DFT results

In the lab, BaTiO3 (R3m) shows a volume of 12.84 Å³/atom (diffraction). We ran PBEsol on rhombohedral BaTiO3 and found that its mean atomic volume is 12.7 Å³ per atom.
When Nb2 S8 Sn1 W1 [C2/m] is calculated with PBE, the mean atomic volume is 21.9 Å³ per atom.
When Bi2Sb2As3Br3 [Cm] (-2.4% uniaxial strain along [010]) is calculated with PBE+D3(BJ), the mean atomic volume is 28.1 Å³ per atom.
When O3 Si1 Zr2 [P-6m2] is calculated with MACE-MPA-0 (machine-learned potential) (remark: doubtful: it relaxed to a cell whose proportions differ from the given one's by over 8%), the mean atomic volume is 15.8 Å³ per atom.
When La1 O3 Sc1 (Pnma) is measured, the volume is 13.31 Å³/atom (diffraction). We ran PBE on La1 O3 Sc1 [P3m1] and found that its mean atomic volume is 14.2 Å³ per atom.
We ran MACE-MPA-0 (machine-learned potential) on InAlP2 [Cm] and found that its mean atomic volume is 23.5 Å³ per atom.
We ran SCAN on Ba1 Ca1 I1 N1 [Pmm2] and found that its mean atomic volume is 33.6 Å³ per atom.
We ran SevenNet-l3i5+D3(BJ) (machine-learned potential) on Ga1 In2 N3 [Imm2] and found that its mean atomic volume is 14.3 Å³ per atom.
When Hg2 Se4 Ti1 [I-4] is calculated with RPBE, the mean atomic volume is 31.6 Å³ per atom.
We ran SevenNet-0 (machine-learned potential) on Au4 Na1 Sb2 [R-3m] and found that its mean atomic volume is 22.8 Å³ per atom.
We ran PBE on O9 Sr3 Ti2 Zr1 [P4/mmm] and found that its mean atomic volume is 13.0 Å³ per atom.
We ran PBEsol on LaNiGa2 [Cmmm] (at 12 GPa) and found that its mean atomic volume is 17.3 Å³ per atom.
We ran PET-OMat-S (machine-learned potential) on Ni3 Sb1 Sn3 [Cm] (biaxially strained by +0.5% in the (100) plane) and found that its mean atomic volume is 18.4 Å³ per atom.
In the lab, LiPb (Pm-3m) shows a volume of 21.84 Å³/atom (diffraction). We ran PBE on CsCl-type LiPb and found that its mean atomic volume is 22.9 Å³ per atom.
In the lab, HfIr3 (Pm-3m) shows a volume of 15.13 Å³/atom (diffraction). When Cu3Au-type HfIr3 is calculated with PBE, the mean atomic volume is 15.6 Å³ per atom.
When H1 Li1 O6 Ta2 [R3] is calculated with PBE, the mean atomic volume is 11.6 Å³ per atom.